DFT results

Q: What does HSE12s give for wurtzite BeS (at 4 GPa)?
A: The theoretical band gap is 4.53 eV.
Experiment gives BeS (F-43m) at ambient pressure a band gap of 5.5 eV.

Task: estimate the DFT-HSE06 result for CsYCdCl6 (P312).
Answer: theoretical band gap 5.57 eV

Task: estimate the PBEsol+SOC result for BaMnSnSb (Cmcm).
Answer: theoretical band gap 0.00 eV

Task: estimate the WC result for LaLuCu2O2Te2 (P4mm).
Answer: theoretical band gap 1.18 eV

Task: estimate the DFT-PBEsol result for Sr2Ca4TeSe5 (C2).
Answer: theoretical band gap 1.76 eV

Task: estimate the DFT-HSE06 result for thortveitite-type Y2Si2O7 ((001)-plane biaxial strain: +2%).
Answer: theoretical band gap 6.30 eV

Task: estimate the PBEsol+DMFT result for B2 CoAl (Pm-3m) (+3.6% shear strain between [110] and [001]).
Answer: theoretical band gap 0.00 eV
In experiments on unstrained CoAl (Pm-3m), the band gap is 0 eV (metallic, no gap).

Task: estimate the BEEF-vdW result for NaTlSe2 (R-3m) (using the NaTlS2 cell parameters) (remark: doubtful: the gap is so narrow that the bands may be crossed or inverted).
Answer: theoretical band gap 0.03 eV

Task: estimate the DD-RSH-CAM result for Ca3MgO4 (Cmmm).
Answer: theoretical band gap 7.36 eV

Q: What does DFT-PBEsol give for 211 MAX phase Nb2AlC?
A: The theoretical band gap is 0.00 eV.
In the lab, Nb2AlC (P63/mmc) shows a band gap of 0 eV (a metal, no gap).

Q: What does MGGAC give for Cd2GeSiBi4 (I-4) (at 3 GPa)?
A: The theoretical band gap is 0.00 eV.

Q: What does DFT-r2SCAN give for ZrPt5As (P4/mmm)?
A: The theoretical band gap is 0.00 eV.

Q: What does DFT-HSE06 give for CuBOSe (Cc)?
A: The theoretical band gap is 2.17 eV.

Task: estimate the GLLB-SC result for Cs2SrMg2S4 (C2/m) ((001)-plane biaxial strain: -1.6%).
Answer: theoretical band gap 5.68 eV

Q: What does PBEsol+DMFT give for AuPd2Sn (P4/mmm)?
A: The theoretical band gap is 0.00 eV.

Task: estimate the DFT-r2SCAN result for LaNi2As2 (I4/mmm) (+1.5% biaxial strain in the (001) plane, other dimensions held).
Answer: theoretical band gap 0.00 eV